DFT results

Formula & Space group & System & Method & Remark & Result & lab value \\
\hline
titanium vanadium carbide Ti$_{3}$VC$_{3}$ & Cmcm & neutral titanium vacancy (Vac$_{\mathrm{Ti}}$) (site 2 of 2), 28 atoms per supercell, pure elements as reference & PET-OMat-S (machine-learned potential) & - & defect formation enthalpy ΔH$_{f}$ 6.51 eV & - \\
intermetallic Sc$_{2}$PtPd & Fm$\bar{3}$m & neutral palladium-on-scandium antisite defect (Pd$_{\mathrm{Sc}}$), 32 atoms per supercell, pure elements as reference & LDA & doubtful: it includes the strain energy of another functional's geometry & defect formation enthalpy ΔH$_{f}$ 0.90 eV & - \\
potassium sodium antimonide KNa$_{2}$Sb & Fm$\bar{3}$m & (1 1 0)-oriented surface, 10.9 Å thick film & GGA-PBEsol & - & ⟨d$_{NN}$⟩ 3.201 Å; extent of the slab's atomic coordinates along the surface normal 8.703 Å; shortest interatomic contact 3.114 Å & - \\
bismuth tantalum oxide BiTaO$_{4}$ & Cm & (0 1 0)-oriented surface, 7.9 Å thick film & HISS & - & calculated minimum direct energy gap 5.065 eV & bulk BiTaO4 (P-1): band gap 3.06 eV (powder, UV-vis diffuse reflectance) \\